ScBr3, Se_Br center in a sheet, x_Se = 16.7%; HSE06; ionization potential 7.40 eV
tetragonal AlMoNbTi in P4mm, No. 99; PBEsol; computed band gap 0.00 eV
hexagonal InGaO3 in P63/mmc, Re substituting for Ga, 12.5% Re; vdW-DF-cx (remark: doubtful); net spin moment of the cell 3.905 μB; largest spin moment on one atom 2.768 μB
Pd2ZnIn in P4/mmm, neutral In-on-Pd antisite, 32-atom cell; HSE06; density of states within about 0.4 eV of the Fermi level 0.282 states/eV per atom
HgZn2Te3 in Imm2, (010) surface, 6.6 Å film; vdW-DF3-opt2; surface energy 0.39 J/m2
rhombohedral CuNiBa2 in R3m, No. 160; PBEsol (remark: without LO-TO splitting); highest zone-center phonon 175 cm-1
tetragonal Cr4V5 in I4/mmm, No. 139, (110) facet, film thickness 12.3 Å; PET-MAD-S 1.6 (machine-learned potential); surface energy 3.14 J/m2
orthorhombic Pt4ScCa2Si3 in C222, No. 21, Va_Si^{0} center (5-fold site), 30-site supercell; r2SCAN; density of states within about 0.4 eV of the Fermi level 0.501 states/eV per atom
orthorhombic CuYS2 in P212121, No. 19, (001) facet, film thickness 18.5 Å; r²SCAN+D3(BJ)-ATM; electron affinity 4.29 eV
cubic FeBaO3 in Pm-3m, No. 221, Sb_Fe center, sublattice concentration 1/7; r²SCAN+rVV10; density of states within about 0.4 eV of the Fermi level 0.120 states/eV per atom; spin polarisation near the Fermi level 55.13 %; net spin moment of the cell 25 μB; largest spin moment on one atom 3.425 μB
schreibersite (NiFe2P), (100) facet, film thickness 8.9 Å; r2SCAN; work function 4.44 eV
tetragonal Sn3RuY in I4mm, No. 107; mBEEF; density of states within about 0.2 eV of the Fermi level 0.364 states/eV per atom
Cs2PdTe2 in Immm, (100) surface, 6.1 Å film; r2SCAN (remark: doubtful); work function 2.74 eV
orthorhombic Cd3SSeTe in Imm2, No. 44, (100) facet, film thickness 6.5 Å; HSE06@PBE; computed band gap 1.95 eV
post-perovskite MgGeO3, Co_Ge center, sublattice concentration 1/6; DD-r²SCANH; computed widest gap near the Fermi level 4.149 eV; computed gap between filled and empty levels 4.149 eV; net spin moment of the cell 1 μB; largest spin moment on one atom 1.109 μB [measured: undoped MgGeO3 (Pbca): optical gap = 5.68 eV (polycrystal, 295 K, diffuse reflectance)]
triclinic Nb6Pd3S16Br2 in P1, No. 1, middle one of the dopant pairs; r2SCAN (remark: doubtful: it includes the strain energy of another functional's geometry); interaction energy of the pair (negative for attraction) -0.187 eV